Simulation summary

formula, symmetry, case, expt., functional, remark, result
demicheleite-(Br) (BiSBr), Pnma, -, band gap 1.88 eV (SbSI type), PBE+D3(BJ), -, computed widest gap near the Fermi level 1.892 eV; computed gap between filled and empty levels 1.892 eV
tetragonal AlP, I-4m2, "lead dopant on an aluminum site (Pb_Al), 6.25% Pb-doped, under -0.8% (001) epitaxial strain", undoped AlP (F-43m): band gap 2.45 eV (300 K), B3LYP, -, computed widest gap near the Fermi level 1.500 eV; computed gap between filled and empty levels 0.000 eV
tetragonal Zn2TiO4, P4122, "gallium dopant on a zinc site (Ga_Zn) (4-fold site), 1-in-8 replacement", "undoped Zn2TiO4 (cubic inverse spinel, Fd-3m): optical gap 3.44 eV (direct Tauc plot, phase assigned within multiphase powder, diffuse reflectance Tauc plot)", LDA+U, doubtful, computed widest gap near the Fermi level 2.048 eV
WMo3Se8, Pmm2, "neutral Se-on-Mo antisite (site 1 of 3), 24-atom cell", -, hybrid DFT (HSE06), "doubtful: the moment doesn't fit the electron count, so bands are partly filled on this k-mesh", computed widest gap near the Fermi level 0.279 eV; computed gap between filled and empty levels 0.000 eV; net spin moment of the cell 1 μB; largest spin moment on one atom 0.542 μB
tetragonal NaLaTi2O6, I-42m, -, -, DFT (r2SCAN), -, computed widest gap near the Fermi level 2.500 eV; computed gap between filled and empty levels 2.500 eV
AlInO3, R3c, "neutral In vacancy, 40-atom cell", -, DFT-LDA, -, computed widest gap near the Fermi level 2.188 eV; computed gap between filled and empty levels 0.000 eV
CaGa4O7, C2/c, -, -, PBE0@PBE, -, computed widest gap near the Fermi level 4.930 eV; computed gap between filled and empty levels 4.930 eV
rhombohedral YAlO3, R3, -, -, HSE06@PBE, -, computed widest gap near the Fermi level 5.872 eV; computed gap between filled and empty levels 5.872 eV
rutile TiO2, P42/mnm, -, band gap 3.0 eV (rutile), TPSS, -, computed widest gap near the Fermi level 1.951 eV; computed gap between filled and empty levels 1.951 eV
rhombohedral HfSiC2, R3m, "neutral silicon antisite on the carbon site (Si_C) (next to 3 Hf and 1 Si), 28-site supercell", -, DFT (r2SCAN), doubtful: a label or description may not fit the structure that was computed, computed widest gap near the Fermi level 0.206 eV; computed gap between filled and empty levels 0.000 eV
cubic MgZn3O4, Pm-3m, -, "Mg0.25Zn0.75O (alloy, wurtzite, P63mc): band gap 3.8 eV (film, 300 K, optical absorption)", HSE06@PBE, "doubtful: the step to a band edge, which was taken from another method's bands, may not hold here", computed widest gap near the Fermi level 2.764 eV; computed gap between filled and empty levels 2.764 eV
trigonal Be3CS, P3m1, with -1.2% equibiaxial strain parallel to (0001) in the ordered crystal's frame, -, PBE+D3, -, computed widest gap near the Fermi level 1.385 eV; computed gap between filled and empty levels 1.385 eV
trigonal Ga5Al3As8, P3m1, "neutral gallium antisite on the aluminum site (Ga_Al) (site 3 of 3), 48-site supercell", -, HSE06@PBE, -, computed widest gap near the Fermi level 1.159 eV; computed gap between filled and empty levels 1.159 eV
trigonal InGa5PAs5, P3m1, "neutral gallium-site vacancy (V_Ga) (site 5 of 5), 36-site supercell", -, DFT (r2SCAN), "doubtful: the moment doesn't fit the electron count, so bands are partly filled on this k-mesh", computed widest gap near the Fermi level 0.453 eV; computed gap between filled and empty levels 0.000 eV
trigonal InGaAlN3, P3m1, -, -, DFT (PBE), -, computed widest gap near the Fermi level 0.701 eV; computed gap between filled and empty levels 0.701 eV
orthorhombic HfWO5, Pmc21, "neutral lithium at an interstitial site (Li_i), 28-site supercell", -, DFT (PBEsol), -, computed widest gap near the Fermi level 2.404 eV; computed gap between filled and empty levels 0.000 eV
monoclinic GaAlAsSb, Pm, "tin dopant on an aluminum site (Sn_Al) (site 2 of 4), Sn doping level: 12.5%", -, DFT (r2SCAN), -, computed widest gap near the Fermi level 0.453 eV; computed gap between filled and empty levels 0.000 eV
HfSTe, -, "neutral Hf vacancy in a sheet, under +2.4% of biaxial strain in its plane, 36-atom cell", -, DFT (PBE), -, computed widest gap near the Fermi level 0.226 eV; computed gap between filled and empty levels 0.226 eV
orthorhombic SnSi3O8, Cmmm, "nitrogen dopant on an oxygen site (N_O) (next to 2 Si and 1 Sn), N doping level: 3.12%", -, PBE+D3, -, computed widest gap near the Fermi level 2.705 eV; computed gap between filled and empty levels 0.832 eV
cubic CsRbSnI6, F-43m, -, -, DFT (PBE), -, computed widest gap near the Fermi level 2.015 eV; computed gap between filled and empty levels 0.000 eV
rhombohedral InGaAl2Se6, R3, -, -, DFT (r2SCAN), -, computed widest gap near the Fermi level 0.706 eV; computed gap between filled and empty levels 0.706 eV
trigonal Mo2SeTe3, P3m1, -, -, PBE0@PBE, -, computed widest gap near the Fermi level 1.675 eV; computed gap between filled and empty levels 1.675 eV
orthorhombic Ga2Al2P3As, Amm2, -, -, DFT (r2SCAN), -, computed widest gap near the Fermi level 1.688 eV; computed gap between filled and empty levels 1.688 eV
γ-InSe, R3m, "zinc dopant on an indium site (Zn_In) (site 1 of 2), 1-in-14 replacement", "undoped InSe (γ, R3m): band gap 1.29 eV", PBE+D3, -, computed widest gap near the Fermi level 0.223 eV; computed gap between filled and empty levels 0.000 eV
tetragonal CdZnS2, P-4m2, -, -, DFT (PBE), -, computed widest gap near the Fermi level 1.363 eV; computed gap between filled and empty levels 1.363 eV
Ca2WMoO8, C2, -, -, LAK, -, computed widest gap near the Fermi level 3.658 eV; computed gap between filled and empty levels 3.658 eV
tetragonal Zn5S2Se2Te, I-4m2, -, -, DFT-LDA, -, computed widest gap near the Fermi level 0.907 eV; computed gap between filled and empty levels 0.907 eV
monoclinic LuYTa2O8, C2, "nitrogen dopant on an oxygen site (N_O) (site 1 of 4), N doping level: 6.25%", -, PBE0, doubtful, computed widest gap near the Fermi level 3.070 eV
orthorhombic SnGeO4, Cmmm, "neutral fluorine at an interstitial site (F_i), 24-site supercell", -, HSE06@PBE, -, computed widest gap near the Fermi level 2.711 eV; computed gap between filled and empty levels 2.711 eV; net spin moment of the cell 1 μB; largest spin moment on one atom 0.430 μB
monoclinic GeSi3, Pm, -, -, TASK, -, computed widest gap near the Fermi level 0.948 eV; computed gap between filled and empty levels 0.948 eV
hexagonal KCaCO3F, P-6m2, "neutral oxygen-site vacancy (V_O), 28-site supercell", -, vdW-DF-cx, -, computed widest gap near the Fermi level 3.357 eV; computed gap between filled and empty levels 3.357 eV
trigonal BeCdSeTe, P3m1, "antimony dopant on a selenium site (Sb_Se), Sb doping level: 25%", -, DFT (PBEsol), "doubtful: the cells may be in different spin or electronic states, so their differences needn't come from the stated change", computed widest gap near the Fermi level 0.689 eV